Simulation summary

Crystal  Space group  Case  Method  Remark  Cell volume per atom [A^3/atom]  experiment
rhombohedral Ga3Al4P7  R3m  R3m order with 29% unlike pairs  MACE-MPA-0 (machine-learned potential)  -  20.8  -
orthorhombic Co2VO3F3  Pmn21  -  PBE+U  -  11.3  -
Ge2STe  Cm  +1% biaxial strain in the (001) plane  DFT-r2SCAN  -  25.1  -
Co2HfGa2  I4/mmm  +1% uniaxial strain along [001]  SevenNet-l3i5 (machine-learned potential)  -  14.6  -
monoclinic BeCd4Zn3S8  Pm  -  DFT (LDA)  -  20.4  -
trigonal PbSi5C6  P3m1  +0.8% biaxial strain in the (10-10) plane  GFN1-xTB (tight binding)  -  12.3  -
Eu3CoSi2Ge  C2/m  -  PBE+U  -  23.7  -
tetragonal Ba4PbTi5O15  P4/mmm  -  DFT-PBE  -  12.9  -
tetragonal RbHg2AsSe  I-4m2  -  DFT-PBEsol  -  32.4  -
rhombohedral ordered PbSe0.5Te0.5  R-3m  +2% biaxial strain in the (0001) plane  GFN1-xTB (tight binding)  -  28.2  -
trigonal La3YO6  P3m1  -  MACE-MPA-0 (machine-learned potential)  -  15.9  -
NaFeO2  C2/m  -  PET-OMat-S (machine-learned potential)  doubtful  11.0  NaFeO2 (Pna21): volume = 13.60 Å³/atom (diffraction)
face-centered cubic Al  -  -  PBE+D3  -  16.0  volume = 16.60 Å³/atom (diffraction)
tetragonal Zr2Ag  I4/mmm  -  DFT-r2SCAN  -  21.3  volume = 21.08 Å³/atom (diffraction)
Hf2CN  P4/mmm  -  DFT-PBE  -  12.1  -
monoclinic Mg2CdSn5O8  Pm  at 2 GPa  MACE-MPA-0+D3(BJ) (machine-learned potential)  -  16.3  -
tetragonal ordered Sc0.5In0.5N  P4/mmm  -  PBE+D3(BJ)-ATM  -  12.0  -
rhombohedral InAlO3  R3c  +1.5% biaxial strain in the (0001) plane  SevenNet-0 (machine-learned potential)  -  10.8  -
tetragonal ordered SnSe0.25Te0.75  P4/mmm  -  DFT-r2SCAN  -  31.0  -
tetragonal InAs  P4/nmm  -  DFT (LDA)  -  22.8  InAs (F-43m): volume = 27.79 Å³/atom (diffraction)
tetragonal Ni3Cu4  I4/mmm  at 4 GPa  MACE-MPA-0 (machine-learned potential)  -  11.2  -
Li4AgF5  C2/m  +1.5% biaxial strain in the (001) plane  DFT-PBEsol  -  9.9  -
monoclinic VMo3Te2S6  Pm  +0.8% uniaxial strain along [100]  rVV10  -  20.7  -
orthorhombic ordered Cd0.8Hg0.2Se  Imm2  -  Stillinger-Weber (force field)  -  27.8  -